{"formula": "Ni2Ge", "sg": "P63/mmc", "case": "+0.5% biaxial strain in the (11-20) plane", "xc": "HSE", "remark": "without LO-TO splitting", "highest-frequency Γ mode without LO–TO splitting [cm⁻¹]": 299}
{"formula": "Sc2Mn3Fe", "sg": "R-3m", "xc": "HSE", "D(E) averaged from about 0.2 eV below to about 0.2 eV above EF [states/eV per atom]": 0.738, "spin polarization around the Fermi energy [%]": -36.46, "largest local spin magnetic moment μ_spin [Bohr magnetons]": 4.106}
{"formula": "MgIn2P2", "sg": "R-3m", "xc": "DFT-LDA", "D(E) averaged from about 0.2 eV below to about 0.2 eV above EF [states/eV per atom]": 0.086}
{"formula": "Ta5Rh", "sg": "C2/m", "xc": "PBEsol+DMFT", "maximum long-time d-shell magnetic moment in the paramagnetic phase [Bohr magnetons]": 0.000, "largest equal-time local magnetic moment of any d shell [Bohr magnetons]": 1.272, "quasiparticle mass renormalization": 1.012}
{"formula": "AlGa2NAs2", "sg": "Imm2", "case": "+1.5% strain applied along the [100] axis", "xc": "GGA-PBEsol", "atomic volume [Å3/atom]": 18.1}
{"formula": "Cd2HgSSe2", "sg": "P3m1", "xc": "HSE", "CBM effective mass [m0]": 0.08}
{"formula": "sulfur(IV) oxide (SO2)", "sg": "P1", "xc": "HSE06+D3", "remark": "without LO-TO splitting", "highest-frequency Γ mode without LO–TO splitting [cm⁻¹]": 1347, "experiment": "SO2 (Aea2): highest zone-centre phonon = 1322 cm⁻¹ (infrared absorption)"}
{"formula": "Ti2Ge5C7", "sg": "R3m", "case": "ε_biax = -1.2% in the (0001) plane", "xc": "r²SCAN", "static dielectric constant ε0": 15.0}
{"formula": "Hf3Ge", "sg": "Pm-3m", "xc": "GGA-PBEsol", "atomic volume [Å3/atom]": 19.2}
{"formula": "ordered Sn0.5Si0.5O2", "sg": "I-4", "case": "at 2.5 GPa", "xc": "HSE", "atomic volume [Å3/atom]": 16.6}
{"formula": "Sn3Pb2Si3", "sg": "Amm2", "case": "at 2 GPa", "xc": "r²SCAN+rVV10+SOC", "atomic volume [Å3/atom]": 28.8}
{"formula": "δ-AuSn", "xc": "LAK", "D(E) averaged from about 0.2 eV below to about 0.2 eV above EF [states/eV per atom]": 0.306, "mean carrier speed at the Fermi energy [10⁵ m/s]": 11.84}